Crystal, Symmetry, Theory, Remark, Result, experiment
AgLa3Ru, Pnma, linear response in r2SCAN, -, electron-phonon coupling λ 0.791, -
Y2MgPd2, P4/mbm, r2SCAN, -, "resistivity times mean free path 15.6 10⁻¹⁶ Ω m²; resistivity times mean free path, along the best axis 14.8 10⁻¹⁶ Ω m²; resistivity times mean free path, along the worst axis 17.4 10⁻¹⁶ Ω m²; spin polarisation of the current, negative for the minority spin 0.00 %", -
HfOZr3, C2/m, linear response in r2SCAN, -, electron-phonon coupling λ in r2SCAN 0.35, -
As4Mg, P41212, Boltzmann equation in r2SCAN, -, "share of the lattice thermal conductivity that is tunnelling between modes at 300 K by the Boltzmann equation in r2SCAN 5.16 %; ratio of the best direction's lattice thermal conductivity to the worst's at 300 K by the Boltzmann equation in r2SCAN 1.33; lattice thermal conductivity in its worst direction at 300 K by the Boltzmann equation in r2SCAN 2.45 W/(m K); mean width of the phonons, as a share of their frequency, at 300 K by the Boltzmann equation in r2SCAN 1.26 %; mean lattice thermal conductivity in r2SCAN at 300 K 2.99 W/(m K)", -
O5V2, P4/n, HSEsol, without LO-TO splitting, highest zone-center phonon 1106 cm⁻¹, "O5V2 (layered O5V2 (PDF 41-1426), Pmmn): highest zone-centre phonon 996 cm⁻¹ (powder, operando Raman spectroscopy)"
CuGe4Ti2, Cmcm, r2SCAN, -, phonon-limited resistivity at 300 K 36.1 μΩ cm, -
Co3In2O8, C2/m, r2SCAN, the magnetic order is undecided, magnetic moment 0.08 μB per atom, -
Mg2ZnSeS2, Cmc21, perturbation theory (r2SCAN), -, "electronic permittivity, as AMSET was given it 4.4", -
NdO4V, I41/amd, r2SCAN, -, lattice thermal conductivity along a at 300 K by the Boltzmann equation in r2SCAN 8.33 W/(m K); lattice thermal conductivity along b at 300 K by the Boltzmann equation in r2SCAN 8.33 W/(m K); lattice thermal conductivity along c at 300 K by the Boltzmann equation in r2SCAN 11.03 W/(m K); free path beyond which half of the heat is carried at 300 K by the Boltzmann equation in r2SCAN 45.7 nm; mean lattice thermal conductivity with one isotope of each element at 300 K by the Boltzmann equation in r2SCAN 9.30 W/(m K); share of the heat-carrying phonons' scattering that is by four-phonon collisions at 300 K by the Boltzmann equation in r2SCAN 7.0 %, -
MnP-type PdSi, Pnma, r2SCAN, -, logarithmic mean energy of the phonons that couple in r2SCAN 16.9 meV; London penetration depth without defects in r2SCAN 42 nm; coherence length without defects in r2SCAN 6072 nm; product of λ and the phonons' mean square energy in r2SCAN 178 meV², -
Nb2SeTe2, C2/m, LDA, -, bulk modulus 87 GPa, -
Mo3O12Rb2Th, C2/c, "r2SCANh, of the electrons alone, at long wavelengths", -, birefringence 0.089; refractive index 1.791, -
Ra2MgO3, Immm, HSE06, -, calculated least direct gap 2.68 eV, -
S2Sc2Se, Immm, HSE06, -, calculated band gap 2.06 eV, -
In9Nd11Ru4, Cmmm, r2SCAN, -, formation energy -0.53 eV per atom, -
CdTe3Zn2(33-1), Cc, r2SCAN+rVV10, -, surface energy 0.41 J/m², -